DFT results

1. GeI2 (R-3m, No. 166): rev-vdW-DF2 atomic volume 35.9 Å³ per atom; vs experiment: GeI2 (P-6m2): volume = 32.94 Å³/atom (diffraction)
2. Ti-Mo-Au compound TiMoAu (P4/nmm, No. 129): SCAN DOS within ~0.2 eV of E_F 0.494 states/eV per atom
3. magnesium lanthanum iridium germanide (MgLaIrGe2) (I-4m2, No. 119): PET-MAD-S 1.6 (machine-learned potential) atomic volume 19.6 Å³ per atom
4. Nb4Mo3Ru (Pmmm): OFR2 DOS within ~0.2 eV of E_F 0.582 states/eV per atom